- cristobalite-type BPO4 (I-4), -1.5% uniaxial strain along [110]: DFT (r2SCAN) theoretical E<sub>g</sub> 8.29 eV
- Ga2PSb (R3m): HSE03 theoretical E<sub>g</sub> 0.00 eV
- half-Heusler NiHfSi, at 8 gigapascals: GW (G0W0@PBE) theoretical E<sub>g</sub> 1.35 eV
- TaSiC<sub>2</sub> (P3m1): PW91 theoretical E<sub>g</sub> 0.00 eV
- Mg2CrMoO8 (Amm2), -0.75% uniaxial strain along [100]: hybrid DFT (HSE06) (remark: doubtful: the run may have ended in a false, metastable or unconverged electronic or spin state) theoretical E<sub>g</sub> 3.90 eV
- In3Ga3Al2As8 (P3m1), +1.2% biaxial strain in the (0001) plane: DFT-PBE theoretical E<sub>g</sub> 0.00 eV
- beta-TeO<sub>3</sub>, (0001) biaxial strain, ε = -1.5%: DFT-PBE theoretical E<sub>g</sub> 1.32 eV; vs measured: unstrained TeO3 (VF3-type rhombohedral (phase I, beta-TeO3), R-3c): band gap 3.25 eV (powder)
- MgCd2Zn3O6 (Cm): DFT (r2SCAN) theoretical E<sub>g</sub> 0.96 eV
- WMoTe4 (P-6m2), -2.4% biaxial strain in the (0001) plane: rev-vdW-DF2 theoretical E<sub>g</sub> 0.63 eV
- PbV<sub>2</sub>Ge (Pmmm): DFT (r2SCAN) theoretical E<sub>g</sub> 0.00 eV
- GaAlSb2 (P3m1): DFT-PBE (remark: doubtful: the gap is so narrow that the bands may be crossed or inverted) theoretical E<sub>g</sub> 0.06 eV
- In2AlP2As (P3m1): HSE06@PBE theoretical E<sub>g</sub> 1.37 eV
- Ni<sub>7</sub>PtGe<sub>2</sub>Si<sub>6</sub> (Pm): DFT-PBEsol theoretical E<sub>g</sub> 0.00 eV
- CuSn<sub>2</sub>CdO<sub>4</sub> (Pmm2), at 6 gigapascals: DFT (LDA) theoretical E<sub>g</sub> 0.00 eV
- Bi<sub>6</sub>SSe<sub>2</sub>Te<sub>6</sub>, free-standing 2D crystal: DFT-PBEsol theoretical E<sub>g</sub> 1.00 eV
- ZrTiO<sub>4</sub> (Cmmm): hybrid DFT (HSE06) theoretical E<sub>g</sub> 3.68 eV; vs measured: ZrTiO4 (alloy, Pbcn): band gap 3.65 eV (diffuse reflectance at room temperature)
- VTiO<sub>4</sub> (Cmmm), (100) biaxial strain, ε = -1.2%: DFT-PBEsol theoretical E<sub>g</sub> 0.00 eV
- Sn<sub>2</sub>CuAuPd<sub>4</sub> (Amm2): DFT (LDA) theoretical E<sub>g</sub> 0.00 eV
- GeSiO4 (C2), +0.8% biaxial strain in the (001) plane: HSE06@PBE theoretical E<sub>g</sub> 6.44 eV
- W2MoReS8 (Pmm2), -0.75% biaxial strain in the (010) plane: PBE+D3(BJ) theoretical E<sub>g</sub> 0.00 eV
- AlInSc<sub>2</sub>O<sub>6</sub> (R3), ordered R3 structure with 77% unlike-atom pairs: r²SCAN0 theoretical E<sub>g</sub> 6.32 eV
- KNaSe (F-43m), on the lattice of RbNaSe: GW (G0W0@LDA) theoretical E<sub>g</sub> 3.05 eV
- Fe<sub>2</sub>SrP<sub>4</sub>O<sub>14</sub> (P-1), +3% biaxial (001) strain at constant perpendicular cell length: vdW-DF-cx (remark: not the ground state) theoretical E<sub>g</sub> 0.65 eV
- PtRu<sub>3</sub> (Pmm2): vdW-DF2 theoretical E<sub>g</sub> 0.00 eV